Crystal; Space group; Case; expt.; Functional; Remark; Result
(110)-oriented cubic ScPtAgIn surface; F4̄3m; 9.3 Å film; -; PBEsol; -; surface formation energy 1.23 J m-2
(001)-oriented tetragonal Tl₂HgSiTe₄ surface; I4̄2m; 14.0 Å film; -; PET-OMat-S (machine-learned potential); -; surface formation energy 0.38 J m-2
triclinic H₂AlCl₅; P1; -; -; M06-SX; -; computed band gap Eg 6.99 eV
stannite Cu₂HgSnS₄; -; Al_Sn center, 1 in 4; undoped Cu2HgSnS4 (I-42m): band gap = 0.9 eV (powder, diffuse reflectance); HSE06; -; "computed largest spacing between adjacent energy levels near the Fermi level 0.950 eV; computed occupied-unoccupied gap 0.000 eV"
Sc3NiGa3Si2; P31m; neutral Si vacancy, 27-atom cell, from the pure elements; -; r2SCAN+SOC; doubtful: it includes the strain energy of another functional's geometry; E_form 1.25 eV
monoclinic RbH₄VO₂F₄; C2/c; neutral Vac_O center, 24-atom cell; -; HSE06; doubtful; computed largest spacing between adjacent energy levels near the Fermi level 3.220 eV
orthorhombic Y₃GaS₆; Cmc2₁; Sn_Ga center, 1 in 4; -; PET-OMat-S+D3(BJ) (machine-learned potential); -; substitutional energy 1.28 eV
monoclinic Ru₂BiPb₃; C2/m; -; -; r2SCAN; -; "ρ 11.19 g/cm^3; average nearest-neighbor distance 2.689 Å; a-axis length 13.32 Å; b 6.764 Å; lattice parameter c 9.503 Å; interaxial angle β in the conventional cell 134.3 degrees"
(110)-oriented tetragonal PtAu surface; P4/nmm; 7.9 Å film; -; PBEsol; -; electronic DOS in a window of about ±0.2 eV centered on the Fermi energy 0.885 states/eV per atom
Sr2ZnO3; C2/c; (001) surface, 11.8 Å film; -; r2SCAN; -; computed band gap Eg 2.61 eV
trigonal Ga₆AsN₅; P31m; -; -; PET-MAD-S 1.6 (machine-learned potential); -; "longitudinal sound velocity vl (polycrystalline) 6.749 km/s; speed of sound (shear waves, polycrystal) 3.827 km/s; Debye temperature ΘD from the average sound velocity 540.6 K"
Sr2Hf3S8; C2/m; Se substituting for S (site 2 of 3), 1 in 16; -; SevenNet-l3i5+D3(BJ) (machine-learned potential); -; substitutional energy 0.54 eV
(101)-oriented ThCr2Si2-type RbCo₂Se₂ surface; -; 11.0 Å film; -; r2SCAN; -; work function φ 4.15 eV
FeSi2; P4/mmm; Rh substituting for Si, 1 in 16; -; r2SCAN; -; substitutional energy 0.23 eV
monoclinic Hf₂ZrS₂Se₄; C2/m; 2D sheet, 2 layers; -; HSE06+D3; -; "computed Eg^dir 1.476 eV; mh* (harmonic average over directions) 0.211 m_e"
Ag₂In; -; slab cut parallel to the (001) plane, about 12 Å thick ({0001} on the underlying hexagonal axes), with Au for the outermost In; -; r2SCAN; -; work function φ 4.66 eV